delta′-niobium mononitride (P6₃/mmc, No. 194); PBE; atomic volume: 10.7 Å3/atom; vs lab value: volume = 10.55 Å³/atom (diffraction)
ordered PbGe₀.₅Si₀.₅O₄ (I4̄, No. 82); SevenNet-l3i5 (machine-learned potential); atomic volume: 11.6 Å3/atom